DFT-PBE run on RbCsGe2Cl6 [P4/mmm] (remark: doubtful: it includes the strain energy of another functional's geometry) finished: energy of formation = -1.4 eV/atom
DFT (LDA) run on Al4C2Ge [R3m] finished: volume = 14 Å³/atom
DFT-PBE run on PtTaS4 [P2/m] finished: density of states within about 0.2 eV of the Fermi level = 0.557 states/eV per atom
DFT-r2SCAN run on 2H-SiGe, uniaxial strain ∥ [1-100]: +1% (remark: without LO-TO splitting) finished: top optical phonon = 411 cm-1; vs observed: Si0.5Ge0.5 (diamond-type random alloy, Fd-3m): highest zone-centre phonon 490 cm⁻¹ (film, 300 K, Raman scattering)
DFT-PBE run on tantalum pentoxide (Ta2O5) [Cmmm], uniaxial strain ∥ [010]: +1% finished: theoretical smallest direct gap = 2.824 eV; vs observed: unstrained Ta2O5 (Amm2): band gap 4.0 eV (powder, diffuse reflectance)
DFT-r2SCAN run on InScSi2O7 [C2] (remark: without LO-TO splitting) finished: top optical phonon = 1151 cm-1
MACE-MPA-0 (machine-learned potential) run on Nb2WCN2 [P-6m2] finished: lowest optical phonon at the zone centre (negative if imaginary) = 84.78 cm⁻¹
DFT-PBEsol run on V3Te2Se [P-6m2] finished: lattice constant a = 3.514 Å, lattice constant c = 10.45 Å, density = 7.234 g/cm³, mean distance to the nearest neighbour = 2.605 Å